Simulation summary

NbCo3Si4 in R3
functional: DFT (LDA)
remark: doubtful: it includes the strain energy of another functional's geometry
enthalpy of formation: -0.47 eV per atom

ZnCaBr2 in R-3m, at the lattice parameters of CaHgBr2
functional: DFT-PBEsol
lowest zone-centre optic mode frequency (negative when imaginary): 17.73 cm-1
mean electronic dielectric constant ε_∞: 3.837
direction-averaged n(0): 1.959
refractive index difference n_e − n_o: -0.093

Ga6Se5S in P3m1
functional: rVV10
K_0: 32 GPa

Zn2BeS3 in R3m
functional: PET-OMat-S+D3(BJ) (machine-learned potential)
volume: 17.6 Å³ per atom

HfW in P21/m
functional: LAK
volume: 19.2 Å³ per atom

Mo2Nb in Cmme
functional: DFT-PBEsol
bulk resistivity at room temperature: 7.3 uOhm cm

MgRhNi2C in P4/mmm
functional: DFT-PBEsol
density of states within about 0.2 eV of the Fermi energy: 0.664 states/eV per atom
Hill-averaged shear modulus G_H: 83.15 GPa
VRH Young's modulus: 219.5 GPa
second-order elastic constant C11: 329.5 GPa
second-order elastic constant C12: 136.8 GPa
second-order elastic constant C13: 117.6 GPa

InAgSO5 in C2/c
functional: DD-RSH-CAM
calculated E_gap: 5.45 eV

NiAgP in P4/nmm, at the lattice parameters of MgNiP
functional: hybrid DFT (HSE06)
calculated E_gap: 0.00 eV

SnBi2CaO6 in R3, +0.5% uniaxial deformation along [11-20]
functional: DFT-PBEsol
ε_s: 36.4

ZnMg2O3 in I4/mmm, -2.4% uniaxial deformation along [110]
functional: DFT-PBEsol
volume: 9.4 Å³ per atom

MoTa2N3 in P-62c
functional: HSE03+SOC
density of states within about 0.4 eV of the Fermi energy: 0.297 states/eV per atom

Ti2SnBa3O9 in P-3m1
functional: HSE12s
calculated E_gap: 4.41 eV

Au3Ag3O4 in R-3m
functional: DFT-PBEsol
second-order elastic constant C33: 81.82 GPa
second-order elastic constant C44: 10.06 GPa
highest zone-center phonon frequency of the computed cell: 598.6 cm-1
ΔE_mix vs. R-3m Au3O2 and R-3m Ag3O2: -1.770 meV atom⁻¹
Poisson's ratio from the Hill-averaged bulk and shear moduli: 0.408
v_L (polycrystal): 2.740 km s⁻¹

2H-vanadium ditelluride in P6_3/mmc
functional: rVV10
volume: 26.6 Å³ per atom
experiment: VTe2 (C2/m): volume = 24.47 Å³/atom (diffraction)

PbTiZrN2 in Cmcm
functional: DFT (r2SCAN)
lowest zone-centre optic mode frequency (negative when imaginary): -31.28 cm-1